Within MS2, Cs2Y2S3O (space group Pm) is found to have a heat of formation of -2.16 eV/atom.

the Ag-Cu-Sn compound AgCu5Sn2 (space group Pm) (+2.4% uniaxial strain parallel to [001]) was studied in r2SCAN+rVV10, where its computed VBM–CBM gap equals 0.00 eV.

Within PBE+D3(BJ), TaW2MoS8 (space group P-6m2) (-0.5% biaxial strain in the (0001) plane) is found to have an εzz (z normal to the (0001) plane) of 0.144 %.

ZrSi3O8 (space group P3m1) was studied in GGA-PBEsol, where its cell volume per atom equals 19.9 Å³/atom.

Within GGA-PBEsol, β-Si3N4 (space group P63/m) (+1.6% biaxial strain in the (11-20) plane) (remark: without LO-TO splitting) is found to have a highest optical phonon frequency at Γ of 1015 cm^-1. Experiment gives unstrained Si3N4 (beta, P63/m) a highest zone-centre phonon of 1045 cm⁻¹ (ceramic, 300 K, micro-Raman).

Sr2CuSbO6 (space group Fm-3m) (+2% uniaxial strain parallel to [001]) was studied in r²SCAN, where its N(E) within ~0.2 eV of EF equals 0.264 states/eV per atom and its largest on-site spin moment equals 0.000 Bohr magnetons.

Within PET-MAD-S 1.6 (machine-learned potential), ordered GeS0.25Se0.25Te0.5 (space group Pm) ((010)-plane biaxial strain: -1.5%) is found to have a cell volume per atom of 25.3 Å³/atom.

Na2ThF6 (space group P-62m) was studied in GGA-PBEsol, where its cell volume per atom equals 13.1 Å³/atom.